Simulation summary

Al2 As3 Ga4 P3 [P1]
functional: PBEsol+D3
orientationally averaged effective hole mass (harmonic average): 0.248 m_e
E_mix (ref. Ga₂AlP₃ and Ga₂AlAs₃, both Cc): 6.779 meV per atom

Ag1 As2 Pt1 Sr2 [P6̄m2]
functional: LAK
remark: doubtful: the average over energy may be far from the value at the Fermi level itself, and can even change the other way
density of states within about 0.4 eV of the Fermi energy: 0.297 states/eV per atom

B-phase vanadium(IV) oxide(001), 18.5 Å thin film
functional: MACE-MPA-0 (machine-learned potential)
surface energy: 0.5 J/m²

Ge1 Ir1 Rh1 Zn1(110) [F4̄3m], 8.6 Å thin film
functional: PW91
remark: doubtful: it includes the strain energy of another functional's geometry
surface energy: 1.1 J/m²

Sc3InN4 [R-3m]
functional: DFT-PBEsol
formation energy per atom: -1.5 eV/atom

Ag1 K1 O1 [I4/mmm]
functional: DFT-PBEsol
volume: 22 A^3/atom
expt.: volume 22.40 Å³/atom (diffraction)

Al10 Mo1 Nb1 [P312], Ga dopant on an Al site (site 4 of 5), 1 of 30 replaced
functional: DFT-PBE
remark: doubtful
density of states within about 0.4 eV of the Fermi energy: 0.317 states/eV per atom

ZrSeTe [P3m1], sheet, 1 layer
functional: r2SCAN+rVV10
valence band maximum below the vacuum level: 5.0 eV